{"compound": "CsFe2PdCl8", "space_group": "C2/m", "method": "r²SCAN+U+rVV10", "average electron effective mass [m0]": 13.00}
{"compound": "K3Dy3US8", "space_group": "R-3m, rhombohedral", "method": "r²SCAN+rVV10", "average electron effective mass [m0]": 11.00}
{"compound": "monoclinic germanium arsenide", "method": "r²SCAN+rVV10", "average electron effective mass [m0]": 0.16, "lab value": "electron mass 0.55 m_e (single crystal, heavy holes, 120 K, time-resolved ARPES)"}
{"compound": "RbLa2AgS4", "space_group": "Cmcm, orthorhombic", "method": "r²SCAN+rVV10", "average electron effective mass [m0]": 0.94}
{"compound": "C4H14Br4N2Pd", "space_group": "P2_1/c, monoclinic", "method": "r²SCAN+rVV10", "average electron effective mass [m0]": 1.10}
{"compound": "La4Zn3O9", "space_group": "Pnma, orthorhombic", "method": "r2SCAN", "average electron effective mass [m0]": 0.95}
{"compound": "MnP2O7", "space_group": "P2_1/c, monoclinic", "method": "r²SCAN+U", "average electron effective mass [m0]": 0.99}
{"compound": "tavorite-type lithium nickel fluorosulfate", "method": "r²SCAN+U", "average electron effective mass [m0]": 30.00}
{"compound": "ordered AgMg0.5Hg0.5Cl3", "space_group": "R3, rhombohedral", "method": "r2SCAN", "average electron effective mass [m0]": 0.43}
{"compound": "ordered CuInTe1.5S0.5", "space_group": "C2, monoclinic", "method": "r²SCAN+rVV10", "average electron effective mass [m0]": 0.08}
{"compound": "Cs2CuAuBr2Cl4", "space_group": "I4/mmm, tetragonal", "method": "r²SCAN+rVV10", "average electron effective mass [m0]": 0.38}
{"compound": "Zr5Ti7O24", "space_group": "P2, monoclinic", "method": "r2SCAN", "average electron effective mass [m0]": 8.70}
{"compound": "HoYNBr3", "space_group": "C2/m, monoclinic", "method": "r²SCAN+rVV10", "average electron effective mass [m0]": 1.40}
{"compound": "Ca2VO3", "space_group": "Immm, orthorhombic", "method": "r²SCAN+U", "average electron effective mass [m0]": 1.30}
{"compound": "InIrS", "space_group": "Pmn2_1, orthorhombic", "method": "r2SCAN", "average electron effective mass [m0]": 0.83}
{"compound": "Zn3FeCr8Se16", "space_group": "R3m, rhombohedral", "method": "r2SCAN", "average electron effective mass [m0]": 1.10}